Simulation summary

We ran DFT-HSE06 on F2NiPt in R-3m, No. 166 and found that its largest on-site spin moment is 1.733 Bohr magnetons. When AgMnTe2Tl in F222, No. 22 (P = 2 GPa) is calculated with TASK, the largest on-site spin moment is 4.437 Bohr magnetons. When A15 GaV3 is calculated with DFT-PBEsol (remark: doubtful), the largest on-site spin moment is 0.053 Bohr magnetons. We ran DFT-r2SCAN on F2H2OV2 in C2/c, No. 15 and found that its largest on-site spin moment is 1.562 Bohr magnetons. When C10H10FeN4O10 in P-1, No. 2 (P = 4.5 GPa) is calculated with rVV10, the largest on-site spin moment is 3.490 Bohr magnetons. When ordered FeI2.5Br0.5 in Cm, No. 8 (lattice parameters set to Ir2I5Br values) is calculated with DFT-r2SCAN, the largest on-site spin moment is 3.842 Bohr magnetons. When Cu2FeGaO4 in P-6m2, No. 187 ([1-100], [0001] shear strain component = +2.25%) is calculated with r2SCAN+rVV10, the largest on-site spin moment is 4.038 Bohr magnetons. We ran DFT (LDA) on BeMnSe2 in I-42d, No. 122 and found that its largest on-site spin moment is 3.753 Bohr magnetons. We ran DFT-HSE06 on CFGdN2 in Cmcm, No. 63 and found that its largest on-site spin moment is 6.851 Bohr magnetons. When Co4NiS8V in R3m, No. 160 (+2% isotropic strain within the (0001) plane) is calculated with DFT-HSE06 (remark: doubtful), the largest on-site spin moment is 2.459 Bohr magnetons. We ran DFT (LDA) on Ni2O4Si in Fd-3m, No. 227 and found that its largest on-site spin moment is 1.532 Bohr magnetons. When Ni2O4Si (Pnma) is measured, the ordered moment is 2.08 μB (for Ni, 2 K, neutron powder diffraction). We ran DFT-r2SCAN on Te2V in Pa-3, No. 205 and found that its largest on-site spin moment is 2.552 Bohr magnetons. When Br6CsOs in R-3m, No. 166 (P = 1 GPa) is calculated with BLYP, the largest on-site spin moment is 1.840 Bohr magnetons. We ran LMBJ on SnMnO4 in P21/c and found that its largest on-site spin moment is 2.548 Bohr magnetons. We ran LDA+U on C18H19F2FeN6O3S2 in Cc, No. 9 and found that its largest on-site spin moment is 4.152 Bohr magnetons. When Sr2HfNiO6 in P4/mmm is calculated with MS0, the largest on-site spin moment is 0.734 Bohr magnetons.